Simulation summary

We ran DFT-PBE on YAlO3 (R32) and found that its formation energy is -3.11 eV/atom. When YAlO3 (perovskite, Pnma) is measured, the formation enthalpy is -1813.4 kJ/mol (298 K).
We ran PET-OMat-S (machine-learned potential) on the (100) surface of Fe2Co4Ni (C2/m) (14.9 Å film) and found that its surface energy is 2.58 J/m2.
When MoW2(001) (Fmmm, No. 69) (6.7 Å film) is calculated with PW91, the surface energy is 3.21 J/m2.
When Cd3Mg3S3Te2Se(10-10) (P31m, No. 157) (6.5 Å film) is calculated with DFT-PBE, the surface energy is 0.29 J/m2.
We ran DFT-PBE on Hf5Al2C3 (R-3m) and found that its density of states within about 0.4 eV of the Fermi level is 0.284 states/eV per atom.
We ran DFT-PBE on a neutral Ge vacancy (V_Ge) (next to 2 C and 2 Ge) in Ge3C (P-4m2, No. 115) (32-atom cell) and found that its mean outward shift of the defect site's first shell of neighbours is -0.104 Å and its largest shift of a host atom is 0.546 Å.
We ran DFT-PBE on Ga substituting for Zn (next to 1 S and 3 Se) in Zn2SSe (P63mc) (1 in 16) and found that its substitution energy is 1.35 eV.
When the (11-20) surface of Pb3S2Se (P-3m1) (8.4 Å film) is calculated with DFT (LDA), the calculated band gap is 1.05 eV.
We ran DFT (LDA) on Fe2PBr (P4mm) and found that its density of states within about 0.2 eV of the Fermi level is 0.601 states/eV per atom, its mean Fermi velocity is 2.817 10⁵ m/s, its spin polarisation near the Fermi level is -14.23 % and its largest spin moment on one atom is 2.371 μB.
When a neutral B vacancy in α-MoB2 (P6/mmm) (24-atom cell, B-rich) is calculated with PET-OMAD-S (machine-learned potential), the formation energy is -0.40 eV.
We ran DFT-PBEsol on a La-on-Sr substitution (La_Sr) (12-fold site) in Ruddlesden–Popper Ti2Sr3O7 (1 in 6) (remark: doubtful: the moment doesn't fit the electron count, so bands are partly filled on this k-mesh) and found that its net spin moment of the cell is 0.691 μB and its largest spin moment on one atom is 0.147 μB.
We ran DFT-PBEsol on layered MoLiO2(11-20) (R-3m, No. 166) (5.5 Å film) and found that its ionization energy is 3.15 eV.
We ran HSE06@PBE on a neutral interstitial F atom (F_i) in ordered Hf0.25Zr0.75O2 (I-42m, No. 121) (24-atom cell) (remark: doubtful) and found that its calculated widest gap near the Fermi level is 3.091 eV.
We ran PET-OMat-S (machine-learned potential) on B2 CsH(110) (8.2 Å film) and found that its surface energy is 0.14 J/m2.
We ran r2SCAN+D3(BJ) on HfSiTe (P4/nmm, No. 129) and found that its lattice constant a is 3.639 Å and its lattice constant c is 9.895 Å. Experiment gives it a = 3.67, c = 9.73 Å (diffraction).
We ran HSE06@PBE on ZnO(10-10) (11.4 Å film) and found that its electron affinity is 4.85 eV. In the lab, it shows an electron affinity of 4.6 eV (single crystal, (10-10) face, sputtered and annealed, extrapolated to time zero after annealing, ARUPS).